Simulation summary

r2SCAN meta-GGA run on epsilon-gallium(II) selenide finished: high-frequency dielectric constant = 6.86 [observed: electronic permittivity 7.45 (in the basal plane, infrared channel spectra)]
r2SCAN meta-GGA run on NbP3O10 [P1, #1] finished: high-frequency dielectric constant = 2.43, min. optical phonon freq. (Γ point) = 17 1/cm, ω_max(Γ) with LO–TO splitting = 1450 1/cm
r2SCAN meta-GGA run on ScAgCs2F6 [Fm-3m, #225] finished: high-frequency dielectric constant = 2.51, lowest optical phonon frequency = 70 1/cm, phonon ω_max = 526 1/cm
HSE06 hybrid DFT run on Th2BeO4Se [Pbcm, #57] finished: high-frequency dielectric constant = 5.33, min. optical phonon freq. (Γ point) = 44 1/cm, ω_max(Γ) with LO–TO splitting = 815 1/cm